DFT results

AlNbO4 [P2/c]
functional: MACE-MPA-0+D3(BJ) (machine-learned potential)
energy of formation: -2.9 eV/atom

Ge2SeTe [R3m], +3% uniaxial strain along [1-100], other dimensions held
functional: HSE06
calculated band gap: 0.6 eV

RbCl2F [#123]
functional: SCAN
volume: 27 Å³/atom

Ba2Cd2Au4ZnCu [#21]
functional: r²SCAN
density: 9.774 g/cm³
mean distance to the nearest neighbour: 2.891 Å
lattice constant a: 6.269 Å
lattice constant b: 12.28 Å
lattice constant c: 6.251 Å
mean distance from the Cu site to its 8 nearest neighbours: 2.945 Å

AuInI4 [#82], on the lattice of AgInI4
functional: PBE0
calculated band gap: 3.3 eV

WP2 [Immm]
functional: PBEsol
volume: 15 Å³/atom
measured: WP2 (Cmc21): volume 14.64 Å³/atom (diffraction)

Sc2RhZn [#123]
functional: r²SCAN-L
remark: doubtful
mean Fermi velocity: 3.918 10⁵ m/s

MgZn3Te4 [P3m1]
functional: GW (G₀W₀@PBE)
calculated band gap: 2.3 eV
measured: MgZn3Te4 (alloy, F-43m): band gap 2.4 eV (UV-vis-NIR transmittance)

Hg2Zn2SSe3 [#160]
functional: r²SCAN
lowest optical phonon at the zone centre (negative if imaginary): 15.85 cm⁻¹

Ga2AlNAs2 [#119], at 2.5 GPa
functional: r²SCAN
remark: without LO-TO splitting
top optical phonon: 485 cm-1

Sc4MoWN8 [F222]
functional: HSE06
calculated band gap: 1.6 eV

ScSbCo2O6 [#146]
functional: HSE06
remark: not the ground state
volume: 11 Å³/atom

Ca2PtO4 [#65]
functional: r²SCAN
remark: without LO-TO splitting
top optical phonon: 542 cm-1

Pt7Pd [#225]
functional: TM
volume: 15 Å³/atom

Na2LiP [#194]
functional: r²SCAN
energy of formation: -0.6 eV/atom

LaIrGe [#129]
functional: r²SCAN+rVV10
energy of formation: -0.9 eV/atom